compound  space group  case  measured  functional  remark  result
VSeTe  P-3m1  -  -  LDA (VWN)  -  N(EF) 0.407 states/eV per atom; electron spin polarization in an energy window around EF -3.57 %; maximum site-projected spin moment 0.702 Bohr magnetons
BiFeO3  P4mm  -  BiFeO3 (R3c): volume 12.48 Å³/atom (diffraction)  rev-vdW-DF2  -  volume 13.1 Å³/atom
MgIn2O4  I4/mmm  -  -  SevenNet-0 (machine-learned potential)  -  ΔEf -1.49 eV per atom
wurtzite AlAs  P6_3mc  +1.5% [1-100] uniaxial strain  unstrained AlAs (F-43m): volume 22.67 Å³/atom (diffraction)  DFT (LDA)  -  volume 22.6 Å³/atom
cubic SrTiO3  Pm-3m  -3% [001] uniaxial strain, lateral dimensions fixed  -  DFT-PBEsol  -  avg. NN distance rNN 2.078 Å; shortest Sr nearest-neighbour distance 2.714 Å; distance from strontium to the furthest atom in its first coordination sphere 2.755 Å
Co  Fd-3m  -  Co (phase not stated): ordered moment 1.71 μB (for Co, spin moment, 3d plus 4s, neutron diffraction)  WC  -  mean density of states in a window of roughly ±0.2 eV centred on EF 1.163 states/eV per atom; electron spin polarization in an energy window around EF -73.03 %; maximum site-projected spin moment 1.849 Bohr magnetons
Hg4Zn2Se3Te3  Pm  +2% biaxial strain in the (100) plane  -  DFT-PBEsol  -  E_strain 4.909 meV atom⁻¹; ⟨σ∥⟩ (tension positive) 1.387 GPa
InGa2As3  Imm2  -  -  DFT (LDA)  doubtful: the gap is so narrow that the bands may be crossed or inverted  calculated minimum direct energy gap 0.091 eV
Tl2MnCoBr6  P-3m1  +2.25% biaxial strain in the (0001) plane  -  PET-OMat-S (machine-learned potential)  -  E_strain 2.613 meV atom⁻¹; ⟨σ∥⟩ (tension positive) 0.553 GPa
HgIn2Te4  Aem2  -  -  DFT (LDA)  doubtful: it includes the strain energy of another functional's geometry  total-energy difference E − E(ordered I-4) 9.084 meV atom⁻¹
Cd8Se3Te5  Pm  -2.4% [010] uniaxial strain  -  DFT-r2SCAN  -  E_strain 2.702 meV atom⁻¹; uniaxial stress (tension positive) -1.028 GPa
PtCoNiAl  P4mm  -  -  DFT-r2SCAN  -  mean density of states in a window of roughly ±0.2 eV centred on EF 0.914 states/eV per atom; average Fermi velocity 2.524 10⁵ m/s; electron spin polarization in an energy window around EF -45.04 %; maximum site-projected spin moment 1.617 Bohr magnetons
Na2BiNbO6  R3  on the lattice of Na2TaNbO6  -  HSE06@PBE  -  calculated Eg 3.17 eV
wurtzite BeS  P6_3mc  -  BeS (F-43m): band gap 5.5 eV  GW (G0W0@PBE)  -  calculated Eg 4.95 eV
VWO5  I4mm  -  -  PW91  -  volume 16.7 Å³/atom
In3O4Br  P4/mmm  -  -  DFT-PBEsol  -  volume 15.7 Å³/atom
Mg6ZnO7  R-3m  -  -  PW91  -  ΔEf -2.73 eV per atom
In4GaPAs4  R3m  -2.4% uniaxial strain along [0001]  -  DFT-PBEsol  -  volume 26.2 Å³/atom
NbNiSi  F-43m  (111)-plane biaxial strain: -2.25%  -  DFT-PBEsol  -  mean density of states in a window of roughly ±0.2 eV centred on EF 0.915 states/eV per atom; average Fermi velocity 3.117 10⁵ m/s; E_strain 14.25 meV atom⁻¹; ⟨σ∥⟩ (tension positive) -6.684 GPa
PdAu  R-3m  +0.5% biaxial strain in the (0001) plane  -  DFT-PBEsol  -  volume 15.8 Å³/atom
hexagonal CdTe  P6_3mc  +0.5% [1-100] uniaxial strain  unstrained CdTe (F-43m): volume 34.01 Å³/atom (diffraction)  Stillinger-Weber (force field)  -  volume 34.5 Å³/atom
WAsBr  P3m1  -  -  MS2  -  calculated Eg 0.00 eV
TiMo  R-3m  -  -  DFT-PBEsol  -  volume 15.7 Å³/atom
ScB3N4  Imm2  at the lattice parameters of AlB3N4  -  PBE+D3(BJ)  -  avg. NN distance rNN 1.490 Å; average Sc-site bond length (3 nearest neighbors) 1.756 Å
Cr3CP  Cmcm  -  -  DFT-PBE  -  maximum site-projected spin moment 1.110 Bohr magnetons
Cd2HgTe3  Imm2  -  -  HSE06@PBE  -  calculated minimum direct energy gap 0.713 eV
SrZrIn3Sn3  P4mm  -  -  SevenNet-0 (machine-learned potential)  -  ΔEf -0.30 eV per atom
RuCoIrSi6  Imm2  -  -  PET-OMat-S (machine-learned potential)  -  bulk modulus K 168 GPa
SnPbSi2Ge4  I-4  -  -  DFT (LDA)  -  calculated minimum direct energy gap 0.374 eV
Fe4Co3Pd  P4/mmm  -  -  AM05  -  volume 11.5 Å³/atom
ZrVSe2Te2  Pm  +2.25% shear strain between [010] and [001]  -  DFT (LDA)  -  total magnetic moment per atom 0.21 μB per atom
PbZnSSe  Pmm2  -  -  PET-OMat-S (machine-learned potential)  -  softest optical mode frequency at q = 0 (negative if unstable) 49.46 cm⁻¹